{"formula": "HfTaRe", "sg": "No. 74", "case": "(100) facet", "xc": "r²SCAN", "specific surface energy [J/m²]": 3.11}
{"formula": "BaNi4TlAs4", "sg": "No. 65", "xc": "r²SCAN", "rigidity modulus [GPa]": 21, "modulus of elasticity [GPa]": 57}
{"formula": "Ba2Ni2Si", "sg": "No. 166", "xc": "r2SCAN+rVV10", "volume per atom [Å³ per atom]": 26.2}
{"formula": "Fe6CoGe", "sg": "R-3m", "xc": "r2SCAN+rVV10", "rigidity modulus [GPa]": 72, "modulus of elasticity [GPa]": 190}
{"formula": "CuCdF4", "sg": "No. 140", "xc": "r2SCAN+rVV10", "volume per atom [Å³ per atom]": 12.0, "expt.": "volume = 12.21 Å³/atom (293 K, diffraction)"}
{"formula": "Sr3Al2O6", "sg": "I4/mmm", "case": "gap: HSE06, wavelength: 589, thickness: 500", "xc": "r²SCAN", "theoretical Kane parameter Ep for the transition across the lowest direct bandgap [eV]": 0.00}
{"formula": "Nb2GaC MAX phase", "sg": "P63/mmc", "case": "(0001) surface", "xc": "the study of adsorption in HSE06 (starting from r2SCAN's structures)", "H adsorption energy (HSE06) [eV]": -1.33}
{"formula": "Sc4GeS2", "sg": "No. 63", "xc": "r²SCAN", "rigidity modulus [GPa]": 52, "modulus of elasticity [GPa]": 132}
{"formula": "YZnSn", "sg": "No. 194", "xc": "r2SCAN+rVV10", "rigidity modulus [GPa]": 51, "modulus of elasticity [GPa]": 124}
{"formula": "Zr10In3Sb3", "sg": "Fmm2", "xc": "r²SCAN", "density [g/cm³]": 7.51, "energy above the lowest-energy combination of other phases [meV per atom]": 0, "atomisation energy per atom [eV per atom]": 5.09, "DOS at the Fermi level [per eV per atom]": 0.60}
{"formula": "Ca2TiO4", "sg": "I4/mmm", "case": "(110) surface", "xc": "r²SCAN", "remark": "may be polar", "specific surface energy [J/m²]": 2.71}
{"formula": "Nd11Ir4Tl9", "sg": "No. 65", "case": "neutral Nd-site vacancy (V_Nd)", "xc": "r²SCAN", "remark": "4f moments left out", "change in net magnetic moment per vacancy [μB]": 0.00}
{"formula": "Cs2Zr(BO3)2", "sg": "No. 166", "xc": "r2SCAN+rVV10", "volume per atom [Å³ per atom]": 15.4}
{"formula": "LiNiRuSi", "sg": "F-43m", "case": "(110) surface", "xc": "r²SCAN", "remark": "on (110), O next to Li and Ni, H to Ru", "EFS(H2O dissociation, adjacent fragments, r²SCAN) [eV]": -1.50}
{"formula": "Ti4TcMn", "sg": "No. 59", "xc": "r²SCAN", "density [g/cm³]": 6.01, "energy above the lowest-energy combination of other phases [meV per atom]": 22, "atomisation energy per atom [eV per atom]": 4.94, "DOS at the Fermi level [per eV per atom]": 0.86}
{"formula": "Sc3ZnGa2", "sg": "No. 63", "case": "(041) facet", "xc": "r²SCAN", "vacuum work function [eV]": 3.39}
{"formula": "CuNiMnO4", "sg": "P4322", "case": "(103) surface", "xc": "r2SCAN+U", "remark": "may be polar", "specific surface energy [J/m²]": 1.44}
{"formula": "Ni2In-type Zr2Al", "xc": "r2SCAN+rVV10", "volume per atom [Å³ per atom]": 20.4}
{"formula": "CaZn15V16O48", "sg": "P1", "xc": "r2SCAN+U", "B0 [GPa]": 157}
{"formula": "Sc3Cu", "sg": "No. 62", "xc": "r2SCAN+rVV10", "elongation of the Wulff shape": 1.01, "flatness of the minimum-surface-energy crystal shape": 1.02, "relative area of the most exposed facet family in the Wulff construction [%]": 15, "weighted surface energy of the Wulff shape [J/m²]": 1.669, "ΔEf (5 nm particle) [eV per atom]": 0.136, "ECS sphericity": 0.97}
{"formula": "CdNi4O8", "sg": "No. 166", "xc": "r²SCAN", "ΔEf [eV per atom]": -1.04}
{"formula": "DyPd7Au4", "sg": "No. 2", "case": "(001) facet", "xc": "RPBE", "specific surface energy [J/m²]": 0.68}
{"formula": "Ca2PtIrO6", "sg": "No. 12", "xc": "r²SCAN", "rigidity modulus [GPa]": 74, "modulus of elasticity [GPa]": 194}
{"formula": "N3SeS4Cl5", "sg": "No. 14", "xc": "HSE", "theoretical min. direct gap [eV]": 3.24, "theoretical electronic band gap Eg with SOC included [eV]": 3.19}
{"formula": "Al2WO6", "sg": "No. 162", "xc": "r2SCAN+U", "theoretical bandgap [eV]": 3.01}
{"formula": "aluminium monoxide", "sg": "No. 58", "xc": "r²SCAN", "ε_STH − ε_VBM [eV]": 1.10, "EST(h⁺) [eV]": 0.01}
{"formula": "MgBeSn2As4", "sg": "No. 82", "case": "As-site Si (Si_As)", "xc": "the study of a defect (r2SCAN+rVV10, against HSE06's band edges)", "defect formation energy at mid-gap under the most favorable growth conditions [eV]": 1.62, "formation energy of the defect on its preferred site (Fermi level at midgap, most favourable chemical potentials) [eV]": 1.62}
{"formula": "Sc3SiSe2", "sg": "C2/c", "xc": "r²SCAN", "ΔEf [eV per atom]": -1.54}
{"formula": "Li2ZnSiS4", "sg": "No. 31", "xc": "r²SCAN", "rigidity modulus [GPa]": 22, "modulus of elasticity [GPa]": 57}
{"formula": "ZnAl2Se2S2", "sg": "No. 5", "xc": "r2SCAN+rVV10", "volume per atom [Å³ per atom]": 22.1}
{"formula": "Ag3Sb", "sg": "No. 59", "case": "(100) facet, slab: large", "xc": "r²SCAN", "meta-GGA (r2SCAN) adsorption energy for *H [eV]": 0.18}
{"formula": "CaMg24Zn3Ni4O32", "sg": "I4/mmm", "xc": "r2SCAN+U", "ΔEf [eV per atom]": -2.69}